DFT results

Mn<sub>2</sub>FeCo (#123) (uniaxial strain ε = -2% along [001]) was studied in MEAM (force field), where its energy relative to the unstrained cell equals 1.647 meV/atom and its uniaxial stress, positive in tension equals -2.318 GPa. Within PBE0@PBE, ordered RbCl<sub>0.8</sub>I<sub>0.2</sub> (#123) (at the lattice parameters of Cs<sub>5</sub>Cl<sub>4</sub>I) is found to have a calculated smallest direct gap of 5.158 eV. MgGeN<sub>2</sub> (#156) (biaxially strained by +1% in the (0001) plane, cell otherwise fixed) was studied in PBEsol, where its lowest optical phonon at the zone centre (negative if imaginary) equals 157.7 cm⁻¹. Within WC, FeMn<sub>3</sub> (#221) (remark: doubtful) is found to have a calculated band gap of 0.00 eV. Within LDA, BScN<sub>2</sub> (#115) is found to have a hole mass (harmonic mean over directions) of 1.286 m_e. Within optB88-vdW, TiAs (#225) (-4.5% (001) biaxial strain) is found to have a lowest optical phonon at the zone centre (negative if imaginary) of 219.4 cm⁻¹. Re2SSeTe2 (P3m1) (on the lattice of W2SSeTe2) was studied in LDA, where its density of states within about 0.2 eV of the Fermi level equals 0.992 states/eV per atom. PtAuNi<sub>2</sub>Si<sub>4</sub> (#6) was studied in SevenNet-0 (machine-learned potential), where its energy of formation equals -0.37 eV/atom. Ge<sub>2</sub>Fe<sub>2</sub>O<sub>5</sub> (#164) was studied in rev-vdW-DF2, where its density equals 5.140 g/cm³, its mean distance to the nearest neighbour equals 1.992 Å, its lattice constant a equals 3.225 Å, its lattice constant c equals 12.09 Å and its mean distance from the Fe site to its 6 nearest neighbours equals 2.384 Å. L10 CoNi (P4/mmm) (at 15 GPa) was studied in PBEsol (remark: without LO-TO splitting), where its top optical phonon equals 322 cm-1. Within PBE+D3(BJ), PbTiCSn (#25) is found to have a volume of 21.7 Å³/atom. cubic perovskite CsMgF<sub>3</sub> was studied in PBEsol, where its calculated smallest direct gap equals 6.879 eV. Within PBEsol, B<sub>6</sub>N<sub>5</sub>P (#8) is found to have a hole mass (harmonic mean over directions) of 0.322 m_e, a shear modulus (Hill average) of 295.8 GPa, a Young's modulus (Hill average) of 676.6 GPa, a Poisson's ratio (Hill average) of 0.144 and a Vickers hardness (empirical estimate) of 44.67 GPa. Within PBEsol, BaSnGe<sub>3</sub>O<sub>9</sub> (#188) (pressurized to 16 GPa) is found to have a mean electron mass of 0.40 m_e. Within PBEsol, ordered Ge<sub>0.5</sub>Si<sub>2.5</sub>N<sub>4</sub> (#216) is found to have a calculated band gap of 3.41 eV. Within MACE-MPA-0 (machine-learned potential), CuPt-ordered InP<sub>0.5</sub>As<sub>0.5</sub> (#160) (+2% (0001) biaxial strain) is found to have a lowest optical phonon at the zone centre (negative if imaginary) of 53.08 cm⁻¹. PbF4 (I4/mmm) was studied in PBE+D3(BJ), where its calculated smallest direct gap equals 2.183 eV. Within HSE06, ordered Hg<sub>0.5</sub>Zn<sub>0.5</sub>Se (#156) is found to have a calculated smallest direct gap of 0.670 eV. Within PBE+U, Nd2Ni2O5 (Pbam) is found to have a lattice constant a of 5.758 Å, a lattice constant b of 9.928 Å and a lattice constant c of 3.933 Å. ordered MgSn<sub>0.5</sub>Ge<sub>0.5</sub>O<sub>3</sub> (#146) (+1.5% shear deformation between [0001] and [11-20]) was studied in PBE, where its energy relative to the unstrained cell equals 0.504 meV/atom and its shear stress equals 1.003 GPa. Within PBEsol, As3Fe2AlO9 (Cmmm) is found to have an energy of formation of -1.02 eV/atom. Within LAK, Li<sub>2</sub>VSe<sub>2</sub> (#115) (antiferromagnetic order between adjacent (110) planes) is found to have a density of states within about 0.4 eV of the Fermi level of 0.496 states/eV per atom and a largest spin moment on one atom of 2.246 μB. NaMgAs (#129) (-2.4% (001) biaxial strain) was studied in PBE (remark: without LO-TO splitting), where its top optical phonon equals 316 cm-1. Within PBEsol+D3(BJ), ordered In<sub>0.5</sub>Ga<sub>0.5</sub>S<sub>0.125</sub>Se<sub>0.875</sub> (#6) is found to have a mean electron mass of 0.08 m_e. Within PBEsol, L12 TiZn3 (Pm-3m) (on the lattice of TiPd3) is found to have a density of states within about 0.2 eV of the Fermi level of 0.782 states/eV per atom, a mean Fermi velocity of 3.566 10⁵ m/s, a shear modulus (Hill average) of 47.30 GPa, a Young's modulus (Hill average) of 124.2 GPa, an elastic constant C11 of 137.4 GPa and an elastic constant C12 of 97.50 GPa. Within MACE-MPA-0 (machine-learned potential), Li<sub>6</sub>MgO<sub>4</sub> (#186) is found to have a bulk modulus of 81 GPa. monoclinic ZrO<sub>2</sub> (#14) (uniaxial strain ε = -0.75% along [010]) was studied in r2SCAN (remark: doubtful), where its hole mass (harmonic mean over directions) equals 2.552 m_e. InGa3Se3S (P3m1) was studied in rev-vdW-DF2, where its volume equals 25.2 Å³/atom. LaF3 (Pnma) (-0.5% uniaxial strain along [100]) was studied in PBE, where its volume equals 14.7 Å³/atom. In the lab, unstrained LaF3 (P-3c1) shows a volume of 13.74 Å³/atom (diffraction). Within PBE+U, CoZnFe4O8 (F-43m) is found to have a largest spin moment on one atom of 4.300 μB. Within LDA, GeSc<sub>2</sub>SeTe<sub>3</sub> (#44) (uniaxial strain ε = -3% along [010]) is found to have a longest distance from Ge to its first shell of neighbours of 3.157 Å and a mean transverse strain of 0.388 %. Within PBE, rock-salt CaSe (Fm-3m) is found to have a mean electron mass of 0.40 m_e.